Crystal & Symmetry & System & Functional & Remark & Result & measured \\
\hline
SnPbGeSi₃N₈ & #6 & (001) biaxial strain, ε = +1% & GGA-PBE & - & maximum first-shell bond length around lead 2.203 Å; lattice strain Δd/d_0 of the (001) planes -0.703 % & - \\
W₂S₃Se & #156 & - & GFN1-xTB (tight binding) & - & average volume per atom 17.4 Å3/atom & - \\
InCuGa₂O₄ (indium copper gallium oxide) & #187 & - & MACE-MPA-0+D3(BJ) (machine-learned potential) & - & elastic stiffness c44 35.01 GPa; Voigt-Reuss-Hill Poisson ratio ν_VRH 0.312; longitudinal wave speed c_L in a polycrystal 5.883 km s⁻¹; aggregate shear-wave velocity V_S 3.073 km s⁻¹; Debye temperature derived from elastic moduli 445.4 K & - \\
Na3AgO & Pm-3m & - & GGA-PBEsol & - & formation energy from the elements -0.62 eV atom⁻¹ & - \\
Ca-Ga compound CaGa₂ & #194 & (0001) in-plane biaxial strain of +2%, no out-of-plane cell relaxation & optB88-vdW & - & N(E) within ~0.2 eV of E_F 0.138 states/eV per atom & - \\
tetragonal SrZrO₃ & - & - & PET-OMat-S (machine-learned potential) & - & average volume per atom 14.2 Å3/atom & SrZrO3 (Pnma): volume = 13.79 Å³/atom (diffraction) \\
Cr-Au-Ag compound CrAuAg & #63 & - & GGA-PBE & - & magnetic moment 0.00 Bohr magnetons per atom & - \\
TiSnS₃Se & #156 & - & r2SCAN+rVV10 & without LO-TO splitting & ω_max(Γ) 370 cm⁻¹ & - \\
berthierite (FeSb2S4) & Pnma & - & DFT-LDA & doubtful: the gap is so narrow that the bands may be crossed or inverted & theoretical minimum vertical band gap 0.530 eV & - \\
GeSb₂Se₄ & - & 2D sheet, ΔL/L_0 = +2% along the in-plane direction orthogonal to a shortest lattice vector, other dimensions clamped & DFT-LDA & - & ΔE vs. the undeformed cell 2.469 meV per atom; 2D uniaxial stress σ (positive in tension) 1.955 N/m & - \\
Fe₂CoPdB₂ (iron cobalt palladium boride) & #8 & - & SevenNet-0 (machine-learned potential) & - & average volume per atom 9.9 Å3/atom & - \\
chalcopyrite AgInS₂ & - & (110) biaxial strain, ε = -2% & r2SCAN meta-GGA & - & average volume per atom 24.2 Å3/atom & unstrained AgInS2 (I-42d): volume = 24.16 Å³/atom (diffraction) \\
h-BN & P63/mmc & -2% uniaxial strain along [1-100] & DFT-LDA & - & average volume per atom 8.5 Å3/atom & unstrained BN (P63/mmc): volume = 9.04 Å³/atom (diffraction) \\
MoTe₂ (molybdenum telluride) & #205 & - & WC & - & N(E) within ~0.4 eV of E_F 0.619 states/eV per atom; spin polarization around the Fermi energy -47.51 %; largest on-site spin moment 2.422 Bohr magnetons & - \\
Nb₄C₂PS & #187 & (0001) biaxial strain, ε = -2.4% & SCAN & - & N(E) within ~0.2 eV of E_F 0.391 states/eV per atom & - \\
Zr₂CSi & #166 & at 2 gigapascals & GGA-PBEsol & - & N(E) within ~0.2 eV of E_F 0.333 states/eV per atom & - \\